Simulation summary

formula, symmetry, case, theory, remark, result, expt.
KYbSiS4, #4, -, revPBE, -, cell parameter a 6.575 Å; b lattice parameter 6.778 Å; c 8.892 Å; lattice angle β 106.59 deg, "a = 6.316, b = 6.557, c = 8.571 Å (single crystal, 298 K, single-crystal X-ray diffraction, on the paper's own axes)"
Th3P4-type La3Se4, -, -, BEEF-vdW, -, magnetic moment 0.07 μB/atom, -
tetraindium tritelluride, #58, -, vdW-DF-cx, -, formation energy per atom -0.25 eV per atom, "formation enthalpy = -235.5 kJ/mol (powder, 298.15 K, bomb calorimetry of the reaction with Te to InTe)"
sodium oxide, #225, -, "PET-OMat (a learned potential that was trained on PBE), at its own relaxed structure and not DFT's", -, mean atomic volume 14.6 Å³/atom, volume = 14.25 Å³/atom (diffraction)
Ga4SnS7, #7, -, PBE0, -, cell parameter a 7.329 Å; b lattice parameter 6.445 Å; c 12.558 Å; lattice angle β 106.08 deg, "a = 7.269, b = 6.361, c = 12.408 Å (293 K, X-ray diffraction, on the paper's own axes)"
KEuSiS4, #4, -, BLYP, -, formation energy per atom -1.34 eV per atom, -
hP12-WB2, P63/mmc, -, PBE0, -, isotropic modulus of rigidity 263 GPa; isotropic Young's modulus 630 GPa; ν_iso 0.200; elastic stiffness c11 665 GPa; elastic stiffness c12 144 GPa; elastic stiffness c13 189 GPa, -
Ag2MoI4O14, #15, -, HSE06 hybrid DFT, -, theoretical smallest direct gap 3.68 eV, -
ferric selenite, #176, -, revPBE+D3, D3 may have made this false, cell parameter a 7.849 Å; c 7.432 Å, "a = 7.872, c = 7.326 Å (single crystal, single-crystal X-ray diffraction)"
ThSi2-type uranium disilicide, -, -, revTPSS, in its own antiferromagnetic order, magnetic moment 0.00 μB/atom, -
Tb4GaSbS9, #41, -, PBE0, 4f levels left out, theoretical smallest direct gap 3.86 eV, band gap = 2.44 eV (orthorhombic)
B2 RhAl, Pm-3m, -, GGA-PBE, -, formation energy per atom -1.08 eV per atom, "formation enthalpy = -212.7 kJ/mol (powder, direct synthesis calorimetry)"
CaCuP2O7, P21/c, -, r2SCAN+rVV10, -, atomization energy per atom 5.50 eV per atom, -
bixbyite-type thulium(III) sulfide, -, -, RPBE, 4f levels left out, theoretical smallest direct gap 2.45 eV, -
tetradymite-type Sb2Te2Se, -, -, optB86b-vdW, -, mean atomic volume 30.8 Å³/atom, "volume = 30.32 Å³/atom (302 K, diffraction)"
Li2Pd3B, #212, -, AM05, -, mean atomic volume 12.7 Å³/atom, volume = 12.83 Å³/atom (diffraction)
beta-gallium(II) sulfide, #194, -, revTPSS, it relaxed far from the starting structure; from a calculation that gave no moduli, elastic stiffness c11 89.1 GPa; elastic stiffness c12 21.0 GPa; elastic stiffness c13 0.4 GPa; elastic stiffness c33 1.1 GPa; elastic stiffness c44 0.2 GPa; elastic stiffness c66 34.0 GPa, "C11 = 122 GPa (Brillouin scattering by Polian et al.), C12 = 33.4 GPa (Brillouin scattering by Polian et al.), C13 = 15 GPa (β, single crystal, Brillouin scattering), C33 = 35.8 GPa (β, single crystal, Brillouin scattering), C44 = 9.8 GPa (Brillouin scattering by Polian et al.), C66 = 44.3 GPa (Brillouin scattering by Polian et al.)"
scheelite-type lead tungstate, -, with r2SCAN cell and atomic positions, DD-RSH-CAM with spin-orbit coupling, -, theoretical energy band gap 5.06 eV, band gap = 3.9 eV (scheelite)
Gd3Ga5O12, Ia-3d, -, B3LYP, -, isotropic modulus of rigidity 85.4 GPa; isotropic Young's modulus 218 GPa; ν_iso 0.275; elastic stiffness c11 268 GPa; elastic stiffness c12 108 GPa; elastic stiffness c13 108 GPa, "shear modulus = 88 GPa (garnet, single crystal, average from measured elastic constants, Brillouin scattering), Young's modulus = 225 GPa (single crystal, undoped), Poisson's ratio = 0.28 (garnet, single crystal, average from measured elastic constants, Brillouin scattering), C11 = 287 GPa (garnet), C12 = 116 GPa (garnet)"
CsSbSe2, #14, cell and ions relaxed in r2SCAN+rVV10, HSE06 hybrid DFT, -, theoretical smallest direct gap 2.19 eV, -
cesium hexafluorohafnate, #164, -, GGA-PBEsol, without LO-TO splitting, maximum zone-center phonon frequency (no LO-TO splitting) 572 1/cm, -
RTP (rubidium titanyl phosphate), -, -, revPBE+D3, -, mean atomic volume 14.1 Å³/atom, "volume = 13.91 Å³/atom (293 K, diffraction)"
AlB2-type chromium diboride, #191, -, LAK, -, longitudinal elastic wave velocity 10.2 km s⁻¹; shear wave velocity 6.50 km s⁻¹; TD 1054 K, Debye temperature = 726 K
rhombohedral perovskite praseodymium aluminate, -, -, LAK, -, formation energy per atom -3.53 eV per atom, -
MnNi, P4/mmm, -, PBE0, -, mean atomic volume 12.9 Å³/atom, volume = 11.89 Å³/atom (diffraction)
zinc-blende copper(I) bromide, -, -, r2SCANh, -, TO phonon wavenumber at the Brillouin zone centre 133 1/cm, zone-centre TO phonon = 125 cm⁻¹ (zincblende)
Mg48Si34O85(OH)62, Pm, -, r2SCAN+D3, -, mean atomic volume 9.8 Å³/atom, -
LaV2Al20, Fd-3m, -, r2SCAN meta-GGA, -, atomization energy per atom 3.92 eV per atom, -
2H-tin disulfide, #164, -, vdW-DF-cx, -, mean atomic volume 22.7 Å³/atom, -
zircon-type lutetium phosphate, -, -, r2SCAN+D4, -, bulk elastic modulus 166 GPa, "bulk modulus = 184 GPa (powder, high-pressure X-ray diffraction)"
PbBi2S4, #62, -, B3LYP, it relaxed far from the starting structure, cell parameter a 12.909 Å; b lattice parameter 4.101 Å; c 15.191 Å, "a = 11.79, b = 14.59, c = 4.1 Å (orthorhombic galenobismutite, Pnam, Pnam setting, X-ray diffraction, on the paper's own axes)"
sodium iodide, #225, -, "MACE-MPA-0 (a learned potential that was trained on PBE), at its own relaxed structure and not DFT's", -, formation energy per atom -1.28 eV per atom, formation enthalpy = -288 kJ/mol (298 K)